Crystal & Space group & System & Method & Volume per atom [A^3/atom] & experiment \\
\hline
CdAlGaSe3Te & P1 & - & r²SCAN & 27.9 & - \\
LaRu2GeP & I4mm & - & LDA & 17.1 & - \\
TiNBr & R-3m & -3% uniaxial strain along [11-20] & vdW-DF-cx & 15.8 & unstrained TiNBr (Pmmn): volume = 18.26 Å³/atom (diffraction) \\
Ca3SbCl3 & Pm-3m & - & r²SCAN & 30.1 & - \\